Q: What does GGA-PBEsol give for AgZr3 [Pm-3m]?
A: The lowest ω_opt(Γ) (< 0 if imaginary) is 107.1 1/cm.

Task: estimate the MACE-MPA-0 (machine-learned potential) result for Ca2SbPO6 [Fm-3m] (at 12 GPa).
Answer: lowest ω_opt(Γ) (< 0 if imaginary) -239.1 1/cm

Q: What does LDA give for ZrGeTe [P4/nmm] (-2.4% uniaxial strain along [001])?
A: The lowest ω_opt(Γ) (< 0 if imaginary) is 90.79 1/cm.

Q: What does GGA-PBE give for Li3As (lithium arsenide) [Fm-3m]?
A: The lowest ω_opt(Γ) (< 0 if imaginary) is 180.1 1/cm and the mean electronic dielectric constant ε∞ is 8.674.

Task: estimate the GGA-PBEsol result for AuAgTe [Cmcm] (-4.5% uniaxial strain along [001]).
Answer: lowest ω_opt(Γ) (< 0 if imaginary) 17.06 1/cm

Task: estimate the revPBE result for Cu2TeSe [P-6m2].
Answer: lowest ω_opt(Γ) (< 0 if imaginary) 73.99 1/cm

Q: What does PET-OMat-S (machine-learned potential) give for Na6GeTe [P-6m2]?
A: The lowest ω_opt(Γ) (< 0 if imaginary) is 31.37 1/cm.

Q: What does PBE+D3(BJ) give for rhombohedral bismuth selenide [R-3m] (-0.8% biaxial strain in the (0001) plane)?
A: The lowest ω_opt(Γ) (< 0 if imaginary) is 43.15 1/cm.

Q: What does PET-MAD-S 1.6 (machine-learned potential) give for AgLi2Sb [Cmcm] (+2.4% biaxial strain in the (001) plane)?
A: The lowest ω_opt(Γ) (< 0 if imaginary) is 39.39 1/cm.

Q: What does PET-OMat-S (machine-learned potential) give for Ti2ZrHf3N6 [P-1]?
A: The lowest ω_opt(Γ) (< 0 if imaginary) is 105.1 1/cm.

Task: estimate the GGA-PBEsol result for GaAlN2 [Pmn21].
Answer: lowest ω_opt(Γ) (< 0 if imaginary) 156.4 1/cm, mean electronic dielectric constant ε∞ 5.130 and direction-averaged n(0) 2.265
As measured, Al0.5Ga0.5N (alloy, P63mc) has an electronic permittivity of 4.4 (film, in the basal plane, infrared ellipsometry).

Q: What does MACE-MPA-0 (machine-learned potential) give for Al2Ga2PSb3 [P-4m2]?
A: The lowest ω_opt(Γ) (< 0 if imaginary) is 57.26 1/cm.